DFT results

Al₃AsSb₂ (P3m1) was studied in r2SCAN+D3(BJ)-ATM, where its atomic volume equals 27 Å^3/atom.
TaSi₃CGe₃ (Cm) was studied in DFT-PBEsol, where its D_calc equals 5.532 g cm⁻³, its average nearest-neighbour interatomic distance equals 2.112 angstrom, its length of lattice vector a equals 7.741 angstrom, its length of lattice vector b equals 7.042 angstrom, its c equals 6.571 angstrom and its interaxial angle β in the conventional cell equals 123.9 deg.
SnTiBa₂O₆ (Fm3̄m) was studied in DFT (LDA), where its bulk modulus K equals 178 GPa.
Sn₂In₃Ni₃ (Pm) was studied in WC, where its electronic density of states near the Fermi level (within about 0.2 eV) equals 0.442 states/eV per atom.
Within DFT-PBEsol, P2-CoNaO₂ (P6₃/mmc) is found to have an atomic volume of 9 Å^3/atom.
Within DFT-r2SCAN, ordered PbSn₀.₅Ge₀.₅ (P4̄m2) (-3% uniaxial strain along [110], other dimensions held) is found to have an electronic density of states near the Fermi level (within about 0.2 eV) of 0.159 states/eV per atom, an average band velocity magnitude at EF of 6.683 10⁵ m/s, an elastic strain energy of 5.617 meV/atom and a uniaxial stress (tension positive) of -1.663 GPa.
A sheet of SnS2 was studied in HSE03, where its electron affinity χ equals 5.1 eV.
ordered CdSe₀.₂₅Te₀.₇₅ (Pmm2) was studied in Stillinger-Weber (force field), where its atomic volume equals 32 Å^3/atom.
ordered AlAs₀.₇₅Sb₀.₂₅ (Cm) was studied in MACE-MPA-0 (machine-learned potential) (remark: without LO-TO splitting), where its top zone-centre optical mode equals 328 1/cm.
Within DFT (LDA), WMoSe2Te2 (P-6m2) is found to have an electron band mass of 0.67 m0.
Within DFT-PBEsol, GeSi2N4 (Cc) (-0.75% biaxial strain in the (001) plane) is found to have an atomic volume of 10 Å^3/atom.
Sn2AsBr (Amm2) (at 1.5 GPa) was studied in rVV10, where its atomic volume equals 28 Å^3/atom.
Sn₂Tl₂H₅Br (P4/mmm) (at 1 GPa) was studied in DFT-r2SCAN, where its atomic volume equals 20 Å^3/atom.
Within DFT-PBE, NiSb₂O₆ (P3̄1m) (on the lattice of NiAs2O6) is found to have a largest on-site spin moment of 1.604 μ_B. Measurements on unstrained NiSb2O6 (P42/mnm) find an ordered moment of 1.6 μB (for Ni, 1.5 K, neutron powder diffraction).
Within PET-OMat-S (machine-learned potential), KCuZrS3 (Cmcm) is found to have an atomic volume of 22 Å^3/atom.
RuMoSe₂Te₂ (P2/m) (at 1 GPa) was studied in PET-OMat-S (machine-learned potential), where its atomic volume equals 22 Å^3/atom.
Within PW91, MgCuPCl (Pmm2) (-1.5% uniaxial strain along [100]) is found to have an electronic density of states near the Fermi level (within about 0.2 eV) of 0.238 states/eV per atom, an average band velocity magnitude at EF of 4.725 10⁵ m/s, an elastic strain energy of 0.682 meV/atom and a uniaxial stress (tension positive) of -0.701 GPa.
Within optB88-vdW, Al₂GaAs₃ (Imm2) (-3.6% uniaxial strain along [100], other dimensions held) is found to have a hole effective mass (harmonic mean over directions) of 0.201 m0.
TiSnPt2S8 (C2/m) (+2.4% biaxial strain in the (001) plane) was studied in DFT-PBE, where its hole effective mass (harmonic mean over directions) equals 0.771 m0, its elastic strain energy equals 6.610 meV/atom and its mean in-plane stress σ∥ (positive = tensile) equals 2.075 GPa.
1T-PtSe₂ was studied in LDA+SOC, where its calculated band-gap energy equals 0.0 eV. Experiment gives PtSe2 (1T, P-3m1) a band gap of 0.62 eV (film, bilayer, scanning tunneling spectroscopy).
Within DFT-PBE, SiO₂ (Ima2) (+0.8% biaxial strain in the (001) plane) is found to have an electron band mass of 1.14 m0. In experiments on SiO2 (amorphous), the electron mass is 0.5 m_e (film, tunnelling effective mass, thermally grown thin oxide, Fowler-Nordheim tunnelling).
Rb3NiF6 (P-1) was studied in PBE+U, where its largest on-site spin moment equals 2.330 μ_B.
Within DFT-PBEsol, AgSbTe2 (R-3m) is found to have an enthalpy of formation of -0.1 eV/atom. As measured, AgSbTe2 (Fm-3m) has a formation enthalpy of -44.5 kJ/mol (298 K, EMF).
Within HSE06@PBE, Ba₃GeSe₄ (Pm3̄m) (on the lattice of Ba3GeS4) (remark: doubtful: the k-mesh, or the interpolation on it, may be too coarse) is found to have a calculated band-gap energy of 1.5 eV.